First-principles data

Calculations on rhombohedral CoAu$_3$ (space group R-3m) with AM05+SOC yield a net moment of 0.46 μB/atom.
Calculations on tetragonal Sr$_2$MnO$_2$Cl$_2$ (space group I4/mmm) with DFT-LDA yield a net moment of 0.62 μB/atom.
With SCAN+rVV10, we obtain for tetragonal Zn$_3$CoN (space group P4/mmm) a net moment of 0.17 μB/atom.
Calculations on cubic perovskite SrFeO3 (space group Pm-3m) with GGA-PBEsol yield a net moment of 0.68 μB/atom. When it is measured, the saturation moment per atom is 0.7 μB (in a saturating field, 4 K, pulsed-field magnetization along [111]).
Calculations on orthorhombic ZrTi$_3$Pb$_2$O$_4$ (space group Amm2) with r²SCAN yield a net moment of 0.26 μB/atom.
With optB88-vdW, we obtain for BaMnSb (space group P4/nmm) (remark: not the ground state) a net moment of 1.32 μB/atom.
Calculations on ZrVP (space group P-62m) (on the lattice of ZrMoP) with rMS-RPBEl yield a net moment of 0.46 μB/atom.
Calculations on tetragonal MnNi$_2$SnN (space group P4/mmm) with GGA-PBEsol yield a net moment of 0.42 μB/atom.